Formula; Symmetry; Case; Method; Remark; Result; observed
tetragonal SnGeO2; P4/nmm, tetragonal; +2% uniaxial strain along [110]; GLLB-SC; -; calculated bandgap 1.81 eV; -
rhombohedral PbGeSSe; R3m, rhombohedral; -; vdW-DF-cx; -; "G_VRH 34.50 GPa; Young's modulus (Voigt–Reuss–Hill average) 86.25 GPa; single-crystal elastic constant C11 102.9 GPa; single-crystal elastic constant C12 26.81 GPa; single-crystal elastic constant C13 43.36 GPa"; -
titanium(IV) oxide (anatase); -; at 4 GPa; DFT (PBE); -; "lowest zone-centre optic mode frequency (negative when imaginary) 132.9 cm-1; relative permittivity εr (electronic contribution, averaged over directions) 6.691; static refractive index n(0) averaged over directions 2.587; birefringence (ne − no) -0.115"; TiO2 (anatase, I41/amd) at ambient pressure: electronic permittivity 6.25 (single crystal, from square of refractive index), refractive index 2.6 (at 589 nm, single listed index), size of the birefringence 0.0732 (at 589 nm, 298 K)
trigonal Co7Pd3; P3m1, trigonal; -; DFT (PBE); -; volume 12.4 A^3/atom; -
tetragonal SnSiGe2; P-4m2, tetragonal; -3% uniaxial strain along [100], other dimensions held; DFT (PBE); -; lowest zone-centre optic mode frequency (negative when imaginary) 65.66 cm-1; -
orthorhombic TiV2NbSi8; Pmm2, orthorhombic; -2% biaxial strain in the (001) plane; r2SCAN meta-GGA; -; "a-axis lattice constant 3.394 Å; b lattice parameter 3.484 Å; c 13.62 Å; ρ_calc 4.819 g cm⁻³; average nearest-neighbor distance 2.440 Å; shortest Si–neighbor distance in the first coordination shell 2.360 Å"; -
triclinic HfGeSi2N4O2; P1, triclinic; on the lattice of TiGeSi2N4O2; DFT (PBE); -; calculated bandgap 3.71 eV; -
SnGeO4; -; freestanding sheet, +0.8% uniaxial strain along a shortest lattice vector; DFT (PBEsol); -; conduction band minimum below the vacuum level 5.51 eV; -
orthorhombic MnFe2; Fmmm, orthorhombic; -3% biaxial strain in the (001) plane; r2SCAN meta-GGA; -; "density of electronic states g(E) within roughly 0.2 eV on either side of the Fermi level 0.854 states/eV per atom; average Fermi velocity 3.508 10⁵ m/s; near-EF spin polarization 49.59 %; largest single-site spin moment (m_max) 2.364 Bohr magnetons"; -
WSeTe; -; freestanding sheet, +1% biaxial strain in its plane; DFT (PBE); -; "harmonic mean of the directional hole effective masses 0.502 m0; strain energy 2.528 meV atom⁻¹; mean normal membrane stress (tension positive) 1.163 N/m"; -
trigonal In2AlAsSb2; P3m1, trigonal; +1.6% biaxial strain in the (0001) plane; DFT (PBE); -; calculated bandgap 0.00 eV; -
Mg2ZrO4; Imma; -; rigid-ion Morse (force field); -; lowest zone-centre optic mode frequency (negative when imaginary) 139.1 cm-1; -
trigonal AgPdCuBi; P3m1, trigonal; -; DFT (PBEsol); -; formation enthalpy 0.22 eV/atom; -
MnCoNi2; Pmmm; -; PW91; not the ground state; total magnetic moment per atom 1.38 μ_B/atom; -
wurtzite lithium chloride; -; -2.4% biaxial strain in the (0001) plane; SCAN; -; "strain energy 3.782 meV atom⁻¹; direction-averaged in-plane stress σip (positive for tension) -1.109 GPa"; -
1T-stannic selenide; -; +2.4% biaxial strain in the (0001) plane, other dimensions held; PET-OMAD-S+D3(BJ) (machine-learned potential); -; "strain energy 12.08 meV atom⁻¹; direction-averaged in-plane stress σip (positive for tension) 3.252 GPa"; -
hexagonal Ti3CrMo2N6; P-6, hexagonal; -; LAK; -; "density of electronic states g(E) within roughly 0.4 eV on either side of the Fermi level 0.224 states/eV per atom; near-EF spin polarization 37.67 %; largest single-site spin moment (m_max) 1.689 Bohr magnetons"; -
orthorhombic In2GaSb2P; Imm2, orthorhombic; -; DFT (PBEsol); doubtful; ΘD (elastic) 232.6 K; -
monoclinic ZrNbSi4; P2/c, monoclinic; -; AM05; -; density of electronic states g(E) within roughly 0.4 eV on either side of the Fermi level 0.274 states/eV per atom; -
cadmium(II) telluride; -; +1.5% biaxial strain in the (001) plane; HSE06@PBE; -; calculated minimum direct band gap 1.245 eV; unstrained CdTe (F-43m): band gap 1.44 eV
hexagonal MgNi2Si; P63/mmc, hexagonal; -; SevenNet-l3i5 (machine-learned potential); -; "single-crystal elastic constant C44 51.65 GPa; isotropic Poisson ratio (VRH) 0.286; longitudinal sound speed in the polycrystalline material 5.952 km s⁻¹; isotropic aggregate VS 3.256 km s⁻¹; ΘD (elastic) 455.6 K"; -
Ag; Fm-3m; -; r2SCAN meta-GGA; -; bulk modulus B 103 GPa; bulk modulus 100.7 GPa (fcc)
trigonal In2AlAs3; P3m1, trigonal; -; PET-OMAD-S (machine-learned potential); -; "G_VRH 27.28 GPa; Young's modulus (Voigt–Reuss–Hill average) 70.57 GPa; single-crystal elastic constant C11 99.19 GPa; single-crystal elastic constant C12 38.80 GPa; single-crystal elastic constant C13 32.12 GPa; single-crystal elastic constant C33 108.1 GPa"; -
monoclinic CrFe4Sb10; P2/m, monoclinic; -; DFT (PBE); -; largest single-site spin moment (m_max) 2.290 Bohr magnetons; -
cubic gallium mononitride; -; +1.5% uniaxial strain along [001]; PBE0@PBE; -; calculated bandgap 3.32 eV; unstrained GaN (cubic, F-43m): band gap 3.3 eV
tetragonal Sc6SnB2Sb; P4/mmm, tetragonal; -; DFT (PBEsol); -; "ρ_calc 4.567 g cm⁻³; average nearest-neighbor distance 2.482 Å; a-axis lattice constant 4.590 Å; c 9.176 Å; mean bond length between the Sn site and its 12 nearest neighbours 3.238 Å"; -
tetragonal ZrW2N3; I4/mmm, tetragonal; -; DFT (PBEsol); -; density of electronic states g(E) within roughly 0.2 eV on either side of the Fermi level 0.512 states/eV per atom; -
trigonal Ge2Al2Te5; P-3m1, trigonal; at 4 GPa; SCAN; -; calculated bandgap 0.00 eV; -
rhombohedral Al3Ni2; R-3m, rhombohedral; +2% biaxial strain in the (11-20) plane; SevenNet-l3i5 (machine-learned potential); -; volume 13.9 A^3/atom; -
half-Heusler TiPtGe; -; -0.8% biaxial strain in the (001) plane; DFT (PBEsol); doubtful; electron effective mass m* 0.51 m0; -
monoclinic K2Ge2Se5; P21/m, monoclinic; +2.25% shear strain between [001] and [010]; PBE0; -; calculated minimum direct band gap 3.570 eV; -
MnBi2Se2Te2; -; freestanding sheet; HSE06 hybrid DFT; -; VBM depth below vacuum 5.80 eV; -